| Formula | Space group | System | Method | Result | observed |
|---|---|---|---|---|---|
| zirconium niobium aluminum carbide (ZrNbAlC) | No. 186 | - | TPSS | density of states within about 0.2 eV of the Fermi energy 0.333 states/eV per atom | - |
| HfZrSe₂Te₂ | No. 10 | - | rev-vdW-DF2 | density of states within about 0.2 eV of the Fermi energy 0.161 states/eV per atom | - |
| K2CuCl | Cmcm | - | r²SCAN | density of states within about 0.2 eV of the Fermi energy 0.203 states/eV per atom | - |
| CaSi₂Al₂ | No. 129 | in the CaGa₂Al₂ lattice | r²SCAN | density of states within about 0.2 eV of the Fermi energy 0.492 states/eV per atom | - |
| NiCoTe₂O₂ | No. 99 | +2.4% equibiaxial strain in (001), other strain components zero | GGA-PBEsol | density of states within about 0.2 eV of the Fermi energy 0.699 states/eV per atom; spin polarisation in the vicinity of the Fermi level 2.00 %; highest spin moment of any atom 0.540 Bohr magnetons; mean biaxial stress (tension positive) 6.113 GPa | - |
| Ti-Co-Ag-Cu compound TiCoAgCu | No. 99 | at 6 gigapascals | r²SCAN+rVV10 | density of states within about 0.2 eV of the Fermi energy 0.857 states/eV per atom; avg. Fermi velocity v_F 2.322 10⁵ m/s | - |
| In₂NSb | No. 26 | - | HSE | density of states within about 0.2 eV of the Fermi energy 0.140 states/eV per atom | - |
| γ'-MoC | No. 194 | at 4 gigapascals | HISS | density of states within about 0.2 eV of the Fermi energy 0.249 states/eV per atom | - |
| In-Ga-Bi compound InGaBi₂ | No. 115 | - | BLYP | density of states within about 0.2 eV of the Fermi energy 0.183 states/eV per atom; avg. Fermi velocity v_F 4.542 10⁵ m/s | - |
| Lu3C | Immm | on the lattice of Y3C | PBEsol+SOC | density of states within about 0.2 eV of the Fermi energy 1.231 states/eV per atom | - |
| VPt2S6 | C2/m | on the lattice of SnPt2S6 | LDA | density of states within about 0.2 eV of the Fermi energy 0.510 states/eV per atom; spin polarisation in the vicinity of the Fermi level 87.45 %; highest spin moment of any atom 1.102 Bohr magnetons | - |
| Re-Rh compound ReRh₂ | No. 71 | - | LDA+SOC | density of states within about 0.2 eV of the Fermi energy 0.904 states/eV per atom; avg. Fermi velocity v_F 4.399 10⁵ m/s | - |
| SnGe₂C | No. 160 | biaxially strained by -2% in the (0001) plane | r²SCAN+SOC | density of states within about 0.2 eV of the Fermi energy 0.052 states/eV per atom | - |
| anti-NiAs-type NbN | - | ε_[0001] = -0.8%, uniaxial | r²SCAN | density of states within about 0.2 eV of the Fermi energy 0.184 states/eV per atom; avg. Fermi velocity v_F 4.656 10⁵ m/s; free-carrier plasma energy averaged over all directions 3.195 eV; ω_p (basal plane) 3.002 eV; ω_p ∥ c 3.550 eV; ρ_0λ averaged over transport directions 24.13 10⁻¹⁶ Ω m² | NbN (Fm-3m): plasma energy = 10.6 eV (film, ellipsometry), plasma energy = 8.89 eV (film, Drude-Lorentz fit to a published dielectric function), plasma energy = 9.15 eV (film, Drude-Lorentz fit to a published dielectric function) |
| L12 Fe3Pt | Pm-3m | -2.4% biaxial strain in the (110) plane | HSE | density of states within about 0.2 eV of the Fermi energy 0.314 states/eV per atom; spin polarisation in the vicinity of the Fermi level -39.98 %; highest spin moment of any atom 3.350 Bohr magnetons | unstrained Fe3Pt (Pm-3m): ordered moment = 2.7 μB (for Fe) |
| LaCaAuAg | F-43m | - | r²SCAN+SOC | density of states within about 0.2 eV of the Fermi energy 0.691 states/eV per atom; avg. Fermi velocity v_F 4.429 10⁵ m/s | - |